Simulation summary

Within PET-OMAD-S (machine-learned potential), Ta4Mo3 [I4mm] is found to have a cell volume per atom of 17 Å^3/atom. Cs2NbI6 [Fm-3m] (biaxially strained by +2.4% in the (110) plane) was studied in r2SCAN, where its cell volume per atom equals 46 Å^3/atom. Ce2MnIr4As3 [P-4m2] was studied in PBEsol (remark: not the ground state), where its cell volume per atom equals 17 Å^3/atom. KGaS2 (potassium thiogallate) [I-42d] was studied in PET-OMAD-S (machine-learned potential), where its cell volume per atom equals 25 Å^3/atom. Within r2SCAN, Zr4BN3 [Pm-3m] (pressure: 4 GPa) is found to have a cell volume per atom of 12 Å^3/atom. Ca4Ir2RhPtN4 [Fmmm] was studied in r2SCAN, where its cell volume per atom equals 17 Å^3/atom. TaCu5Au4 [C2/m] was studied in r2SCAN, where its cell volume per atom equals 15 Å^3/atom. Hg7Al [Fm-3m] was studied in PET-OMAD-S (machine-learned potential), where its cell volume per atom equals 22 Å^3/atom. Within LAK, InAlAs2 [P3m1] (-2% biaxial strain in the (11-20) plane) is found to have a cell volume per atom of 26 Å^3/atom. Within MACE-MPA-0 (machine-learned potential), MnFe3CoNi3 [Imm2] is found to have a cell volume per atom of 12 Å^3/atom. chalcopyrite CdGeAs2 [I-42d] was studied in PBEsol, where its cell volume per atom equals 25 Å^3/atom. Zn2MgSi2O7 [P-421m] was studied in PBEsol, where its cell volume per atom equals 12 Å^3/atom. Within PET-MAD-S 1.6 (machine-learned potential), Cd3BeSSe3 [P3m1] is found to have a cell volume per atom of 25 Å^3/atom. Within MACE-MPA-0 (machine-learned potential), In2MnZnF6 [Fm-3m] (uniaxial strain ∥ [110]: -3%) is found to have a cell volume per atom of 15 Å^3/atom. Kr [Im-3m] was studied in PET-MAD-S 1.6+D3(BJ) (machine-learned potential), where its cell volume per atom equals 48 Å^3/atom. Nb5O2 [I4/mmm] was studied in rVV10, where its cell volume per atom equals 15 Å^3/atom. Within PBEsol, Ruddlesden–Popper Sr3V2O7 (uniaxial strain ∥ [100]: +3.6%) (remark: doubtful) is found to have a cell volume per atom of 12 Å^3/atom. Within r2SCAN+SOC, BaIn6Al2 [P4/mmm] is found to have a cell volume per atom of 27 Å^3/atom. CeIrCoSi2 [I-4m2] was studied in PBEsol, where its cell volume per atom equals 16 Å^3/atom. Within BEEF-vdW, InGa3N2As2 [R3m] is found to have a cell volume per atom of 19 Å^3/atom. Within MACE-MPA-0 (machine-learned potential), bcc Sn [Im-3m] is found to have a cell volume per atom of 27 Å^3/atom. Measurements on Sn (I41/amd) find a volume of 27.05 Å³/atom (diffraction). Within SevenNet-l3i5 (machine-learned potential), trirutile MgBi2O6 (uniaxial strain ∥ [110]: +1.5%) is found to have a cell volume per atom of 14 Å^3/atom. chalcopyrite magnesium silicon arsenide (biaxially strained by -1.5% in the (100) plane) was studied in SevenNet-0 (machine-learned potential), where its cell volume per atom equals 24 Å^3/atom. Within r2SCAN, V4Pd4AgAu3 [C2] (biaxially strained by -1% in the (001) plane) (remark: doubtful) is found to have a cell volume per atom of 15 Å^3/atom. Within LDA, 4H-germanium [P63/mmc] (uniaxial strain ∥ [0001]: +1%) is found to have a cell volume per atom of 23 Å^3/atom. In the lab, unstrained Ge (Fd-3m) shows a volume of 22.63 Å³/atom (diffraction). Within rVV10, TaFeTe2 [P3m1] (↑↑↓ spin order) is found to have a cell volume per atom of 25 Å^3/atom. ScSbIn2O6 [R3] was studied in PBEsol, where its cell volume per atom equals 13 Å^3/atom. Fe6Pt5Ni [Immm] (biaxially strained by +1% in the (100) plane) was studied in EAM (force field), where its cell volume per atom equals 13 Å^3/atom. CsRbK4Br6 [C2/m] was studied in LDA, where its cell volume per atom equals 34 Å^3/atom. Within PET-OMat-S (machine-learned potential), HfZr2Pt4Ge2Si2 [Immm] is found to have a cell volume per atom of 17 Å^3/atom. Xe [P63/mmc] was studied in r2SCAN+D3(BJ), where its cell volume per atom equals 61 Å^3/atom. CdBeTiSe4 [I-4] was studied in PET-MAD-S 1.6 (machine-learned potential), where its cell volume per atom equals 25 Å^3/atom.